Calculated properties

## SiGe in P3m1, at 2 GPa
MACE-MPA-0 (machine-learned potential) results
remark: without LO-TO splitting
ω_max(Γ): 416 1/cm
observed: Si0.5Ge0.5 (diamond-type random alloy, Fd-3m): highest zone-centre phonon 490 cm⁻¹ (film, 300 K, Raman scattering)

## SrNi2As2 in I4/mmm, +3% biaxial strain in the (001) plane
RPBE results
remark: without LO-TO splitting
ω_max(Γ): 204 1/cm

## Ge3CO8 in C2
MACE-MPA-0 (machine-learned potential) results
remark: without LO-TO splitting
ω_max(Γ): 947 1/cm

## HgZn2SeTe2 in P3m1, +3% biaxial strain in the (10-10) plane
r²SCAN results
remark: without LO-TO splitting
ω_max(Γ): 199 1/cm

## ScAlO3 in R3c
PW91 results
remark: without LO-TO splitting
ω_max(Γ): 682 1/cm

## Ba4Y2ScAlSe10 in Cm
PET-OMat-S (machine-learned potential) results
remark: without LO-TO splitting
ω_max(Γ): 387 1/cm

## cubic argentous oxide in Pn-3m, +1.6% biaxial strain in the (110) plane
MACE-MPA-0+D3(BJ) (machine-learned potential) results
remark: without LO-TO splitting
ω_max(Γ): 525 1/cm
observed: unstrained Ag2O (Pn-3m): highest zone-centre phonon 540 cm⁻¹ (powder, 300 K, far-infrared absorption)

## Mg3SeTe2 in Immm
PET-OMat-S (machine-learned potential) results
remark: without LO-TO splitting
ω_max(Γ): 220 1/cm

## zinc blende indium monoantimonide in F-43m, +3% biaxial strain in the (001) plane
PBE results
remark: doubtful: differences from other cells or methods may come from unequal k-meshes, smearings or other settings; without LO-TO splitting
ω_max(Γ): 160 1/cm
observed: unstrained InSb (zinc blende, F-43m): highest zone-centre phonon 180 cm⁻¹ (Raman spectroscopy)

## MgCo3O4 in Pm
rigid-ion Morse (force field) results
remark: without LO-TO splitting
ω_max(Γ): 610 1/cm

## Be3Al in P-6m2
MACE-MPA-0 (machine-learned potential) results
remark: doubtful: it relaxed to a cell whose proportions differ from the given one's by over 8%; without LO-TO splitting
ω_max(Γ): 562 1/cm

## SnCO4 in I-4, +2.4% biaxial strain in the (001) plane, other dimensions held
PBE results
remark: without LO-TO splitting
ω_max(Γ): 926 1/cm

## SrFe2ZrO6 in R32
rigid-ion Morse (force field) results
remark: without LO-TO splitting
ω_max(Γ): 848 1/cm

## AlGa3As4 in P-43m, on the lattice of AlIn3As4
PET-OMAD-S (machine-learned potential) results
remark: without LO-TO splitting
ω_max(Γ): 281 1/cm

## In3ScO6 in R3, on the lattice of In3GaO6
PBE results
remark: without LO-TO splitting
ω_max(Γ): 623 1/cm

## Al2PAs in R3m
PET-OMat-S+D3(BJ) (machine-learned potential) results
remark: without LO-TO splitting
ω_max(Γ): 425 1/cm

## Mg2Cd3Hg3Se8 in P222
PET-OMAD-S+D3(BJ) (machine-learned potential) results
remark: without LO-TO splitting
ω_max(Γ): 301 1/cm

## Ti3C2Ge MAX phase, +1.5% biaxial strain in the (0001) plane, other dimensions held
MACE-MPA-0 (machine-learned potential) results
remark: without LO-TO splitting
ω_max(Γ): 650 1/cm
observed: unstrained Ti3C2Ge (P63/mmc): highest zone-centre phonon 664 cm⁻¹ (highest Raman-active mode, A1g, Raman spectroscopy)

## rock-salt ZrN in Fm-3m
PBEsol results
remark: without LO-TO splitting
ω_max(Γ): 501 1/cm

## TiTaS4 in Cmmm
MACE-MPA-0 (machine-learned potential) results
remark: without LO-TO splitting
ω_max(Γ): 380 1/cm

## dhcp copper, +0.5% uniaxial strain along [11-20]
EAM (force field) results
remark: without LO-TO splitting
ω_max(Γ): 259 1/cm

## Al3PAs2 in Imm2
PBEsol results
remark: without LO-TO splitting
ω_max(Γ): 417 1/cm

## TiRuIrAl in P4mm, at 9 GPa
optB88-vdW results
remark: without LO-TO splitting
ω_max(Γ): 417 1/cm

## LaTiO2Se in P4/mmm
PBE results
remark: without LO-TO splitting
ω_max(Γ): 385 1/cm